With HSE06, we obtain for RuNb2 (P4/mmm) a formation energy of -0.31 eV atom⁻¹. Measurements on unstrained La2CuO4 (Cmce) find a volume of 13.63 Å³/atom (diffraction). With LDA, we obtain for T′-La2CuO4 (I4/mmm) (-1.5% biaxial strain in the (100) plane) a volume of 13.6 A^3/atom. Calculations on Lu2AsBi (R-3m) ((0001) plane strained biaxially by +2.4%, remaining dimensions unchanged) with HSE06 yield a calculated energy band gap of 0.00 eV. With HSE06, we obtain for PbSn2SiO8 (Imm2) an average electron effective mass of 0.22 m0. With GGA-PBEsol, we obtain for Hg2Cd2Mg2TeS5 (C2) (under uniaxial strain of +3% in the [010] direction) a volume of 25.8 A^3/atom. With PET-OMAD-S (machine-learned potential), we obtain for Ag2CaS2 (I4_1/amd) (remark: without LO-TO splitting) an ω_max(Γ) of 346 cm⁻¹. Calculations on Cu3Pt (R-3m) with vdW-DF-C09 yield a DOS near EF (about ±0.2 eV) of 0.404 states/eV per atom and an average band velocity magnitude at EF of 7.009 10⁵ m/s. Measurements on unstrained AuCsF6 (R-3) find a highest zone-centre phonon of 640 cm⁻¹ (powder, infrared absorption). With GGA-PBEsol, we obtain for AuCsF6 (R-3) (-2% (10-10) biaxial strain) (remark: without LO-TO splitting) an ω_max(Γ) of 615 cm⁻¹.